DFT results

Within r2SCAN meta-GGA, SnGa4Se7 [#7] (ε_[001] = +0.5%, uniaxial) is found to have an a of 7.646 Å, a cell length b of 6.739 Å, a c lattice constant of 13.21 Å, a calculated density of 4.838 g cm⁻³, a mean NN distance of 2.429 Å and a distance from tin to the closest atom in its first coordination shell of 2.775 Å. In experiments on SnGa4Se7 (Pc), a = 7.577, b = 6.666, c = 13.023 Å (293 K, X-ray diffraction, on the paper's own axes). In experiments on unstrained SnGa4Se7 (monoclinic, Pc), the density is 5.009 g/cm³ (single crystal, X-ray density).
Within DFT (PBEsol), MgPbO2 [#38] (biaxially strained by -0.5% in the (010) plane) is found to have an a of 3.058 Å, a cell length b of 3.066 Å, a c lattice constant of 11.96 Å, a calculated density of 7.805 g cm⁻³, a mean NN distance of 2.145 Å and a distance from oxygen to the closest atom in its first coordination shell of 2.005 Å.
Within DFT (PBEsol), Mn3O4 [Fdd2] (-1.6% uniaxial strain along [001]) is found to have an a of 8.200 Å, a cell length b of 9.338 Å, a c lattice constant of 7.855 Å, a calculated density of 5.053 g cm⁻³, a mean NN distance of 1.907 Å and a distance from manganese to the closest atom in its first coordination shell of 1.888 Å. In experiments on unstrained Mn3O4 (hausmannite (alpha), I41/amd), the density is 4.84 g/cm³.
NbFeCoSi [#216] was studied in DFT (PBEsol), where its a equals 5.801 Å, its calculated density equals 8.024 g cm⁻³, its mean NN distance equals 2.512 Å, its distance from iron to the closest atom in its first coordination shell equals 2.512 Å and its d_max from Fe to its first coordination shell equals 2.512 Å.